Computed values

compound & symmetry & system & functional & calculated band gap [eV] & expt. \\
\hline
MoP$_{2}$ (molybdenum diphosphide) & Fd-3m & - & r²SCAN & 0.00 & MoP2 (orthorhombic Cmc21): band gap = 0 eV (metallic, no gap) \\
KNaCu$_{2}$TeSe & C2/m & - & HSE06 & 1.31 & - \\
Cd$_{6}$ZnS$_{7}$ & R3m & - & HSE06 & 2.17 & - \\
PbCoCu$_{2}$O$_{4}$ & P4/mmm & - & mTASK & 0.00 & - \\
CaLa$_{2}$TiO$_{6}$ & R-3 & - & HSE06 & 4.97 & - \\
BaMgBO$_{3}$F & P-6 & - & HSE06 & 6.00 & - \\
wurtzite aluminum antimonide & - & +1.5% equibiaxial strain in (0001) & DD-r2SCANH & 1.49 & unstrained AlSb (F-43m): band gap = 1.62 eV (300 K) \\
TlCdFCl$_{2}$ & P2$_{1}$/m & - & HISS & 5.09 & - \\
alpha-germanium nitride & - & +3.6% equibiaxial strain in (11-20) & HSEsol & 3.28 & - \\
Sr3Lu2O5Te & P4/mmm & - & HSE06 & 3.07 & - \\
Ga2Al2P3As & Fmm2 & - & Hartree-Fock & 7.40 & - \\
Na$_{3}$TaSSe$_{3}$ & R3m & same cell size and shape as Ag$_{3}$TaSSe$_{3}$ & DD-r2SCANH & 4.71 & - \\